Simulation summary

NbVN2 (Pmm2) (-0.8% biaxial strain in the (001) plane) was studied in SevenNet-l3i5 (machine-learned potential), where its volume equals 10 Å^3/atom.
Within GGA-PBEsol, Pb<sub>2</sub>TiZrO<sub>6</sub> (P4/mmm) is found to have an enthalpy of formation of -2.4 eV atom⁻¹.
AsSbSe<sub>3</sub> (R3m) was studied in LDA, where its Hill shear modulus equals 32.61 GPa, its polycrystalline Young's modulus (Hill) equals 80.32 GPa, its elastic stiffness coefficient c<sub>11</sub> equals 115.4 GPa, its elastic stiffness coefficient c<sub>12</sub> equals 30.28 GPa, its elastic stiffness coefficient c<sub>13</sub> equals 30.98 GPa and its elastic stiffness coefficient c<sub>33</sub> equals 57.33 GPa.
Within GGA-PBEsol, CuCrS<sub>2</sub> (R3m) (ε<sub>biax</sub> = -2% in the (0001) plane) is found to have a max. atomic spin moment m<sub>s</sub> of 2.780 Bohr magnetons, a strain energy of 6.802 meV/atom and a mean in-plane stress (negative in compression) of -3.304 GPa. When unstrained CuCrS2 (R3m) is measured, the ordered moment is 2.37 μB (for Cr, by neutron diffraction).
Within PET-OMat-S (machine-learned potential), YSc<sub>3</sub>InN<sub>5</sub> (R3m) (under +0.75% shear between [1-100] and [0001]) is found to have a strain energy of 0.205 meV/atom and a shear stress of 0.716 GPa.
AuIn<sub>3</sub>As<sub>2</sub>Se<sub>2</sub> (P-4m2) was studied in r²SCAN, where its calculated energy gap equals 0.0 eV.
InGa<sub>4</sub>AlN<sub>6</sub> (R3) was studied in GGA-PBEsol, where its volume equals 12 Å^3/atom.
Within PBE+D3(BJ), ordered Mg<sub>0.5</sub>Hg<sub>0.5</sub>O<sub>5</sub> (C2/m) is found to have a volume of 13 Å^3/atom.
Within r²SCAN, VPt2Si3 (Pmc21) is found to have a DOS within ~0.4 eV of E<sub>F</sub> of 0.305 states/eV per atom.
Within MACE-MPA-0 (machine-learned potential), zinc-blende InSb is found to have an incompressibility of 40 GPa. Experiment gives it a bulk modulus of 46.6 GPa (293 K).
Within r²SCAN, ordered Ge<sub>2.5</sub>Sn<sub>0.5</sub>N<sub>4</sub> (I-4) is found to have a calculated energy gap of 2.1 eV.
α-quartz SiO<sub>2</sub> (P3<sub>2</sub>21) (ε<sub>biax</sub> = -2.4% in the (0001) plane) was studied in HSE06@PBE, where its calculated energy gap equals 7.8 eV. In experiments on unstrained SiO2 (quartz, P3121), the band gap is 9.0 eV (approximate).
Within GGA-PBE, Sr<sub>2</sub>TiMnO<sub>6</sub> (Fm-3m) (remark: not the ground state) is found to have a conduction-band effective mass of 0.54 m_e.
Within r²SCAN, Co3Si (P63/mmc) (spins alternating (0001) planes) is found to have a net spin moment of 0.0 μ_B/atom.
Within SevenNet-l3i5 (machine-learned potential), In<sub>2</sub>O (Pn-3m) (remark: without LO-TO splitting) is found to have a highest optical phonon frequency at Γ of 232 cm-1.
Within revTPSS, ReWMoO9 (P2/m) (on the lattice of CrWMoO9) is found to have a calculated energy gap of 0.0 eV.